Simulation summary

crystal & space group & case & experiment & theory & remark & result \\
\hline
Ge2Ga2Se5 & P-3m1 & - & - & rev-vdW-DF2 & - & heat of formation -0.34 eV atom⁻¹ \\
tetragonal SnPbSe₃ & #127 & - & - & AM05 & - & average volume per atom 28.2 Å3/atom \\
tetragonal GaCoZr₄ & #124 & - & - & vdW-DF & - & DOS within ~0.4 eV of EF 1.276 states/eV per atom \\
tetragonal TeOCl₄ & #87 & - & - & r2SCAN+rVV10 & doubtful: two programs disagree under rev-vdW-DF2 & computed band-gap energy 1.32 eV \\
orthorhombic Sn₄SrBaO₆ & #38 & - & - & SevenNet-l3i5 (machine-learned potential) & - & heat of formation -1.79 eV atom⁻¹ \\
monoclinic NiPt₂Ir₃ & #12 & - & - & MACE-MPA-0 (machine-learned potential) & - & lowest ω_opt(Γ) (< 0 if imaginary) 78.37 1/cm \\
PuZn2 & Fd-3m & - & volume = 19.47 Å³/atom (diffraction) & PET-OMat-S (machine-learned potential) & - & average volume per atom 19.0 Å3/atom \\
orthorhombic VTlF₈ & #38 & ε_[001] = +1%, uniaxial & - & HSE06 hybrid DFT & - & average volume per atom 13.7 Å3/atom \\
tetragonal CrAgCuO₄ & #82 & - & - & DFT (PBEsol) & - & average volume per atom 14.5 Å3/atom \\
Ir4SiGe & Pmn21 & - & - & AM05 & - & DOS within ~0.4 eV of EF 0.528 states/eV per atom \\
monoclinic Y₆As₂Sb₃Bi & #12 & (001)-plane biaxial strain: -1.5% & - & r2SCAN meta-GGA & - & unit cell dimension a 18.52 Å; b 4.243 Å; cell length c 8.723 Å; D_calc 6.247 g cm⁻³; mean distance to the closest neighbouring atom 2.958 Å; d_min(As–first shell) 2.904 Å \\
tetragonal Cu₃BaSi & #129 & - & - & HSE06 hybrid DFT & - & heat of formation -0.16 eV atom⁻¹ \\
Ta2WMo6 & C2/m & -1% uniaxial strain along [001] & - & DFT (PBEsol) & - & average volume per atom 15.7 Å3/atom \\
tetragonal BiLa₄S₇ & #115 & pressurized to 2 GPa & - & r2SCAN meta-GGA & - & DOS within ~0.4 eV of EF 0.203 states/eV per atom \\
B2 RuNb & #221 & - & - & DFT-LDA & doubtful: the cell is unstable against strain in DFT & C11 163.2 GPa; C12 317.3 GPa; C44 77.24 GPa \\
monoclinic Ag₃TeSe₄ & #12 & C2/m configuration, 42% heteroatomic pairs & - & DFT (PBEsol) & - & DOS within ~0.4 eV of EF 0.445 states/eV per atom \\